## RuSb in Pnma
DFT-r2SCAN results
atomic volume: 18.5 Å^3/atom
observed: volume 18.15 Å³/atom (diffraction)

## Er6CoTe2 in Amm2
r²SCAN+rVV10 results
atomic volume: 25.1 Å^3/atom

## Sr6PdPt in Amm2
r²SCAN+rVV10 results
atomic volume: 38.0 Å^3/atom

## wolframite-type NiMoO4 in P2/c
r²SCAN+U results
atomic volume: 10.6 Å^3/atom

## CuAl(Te0.25S0.75)2 in I-42d, random mixed crystal
r²SCAN+rVV10 results
atomic volume: 20.1 Å^3/atom

## RuSiGe (Ge fraction 0.109) in P213, random mixed crystal
DFT-r2SCAN results
atomic volume: 13.2 Å^3/atom

## Al0.733Mn0.267As in F-43m, random mixed crystal
DFT-r2SCAN results
atomic volume: 23.0 Å^3/atom

## Ge2ON2 in Cmc21
DFT-r2SCAN results
atomic volume: 13.8 Å^3/atom
observed: volume 13.68 Å³/atom (diffraction)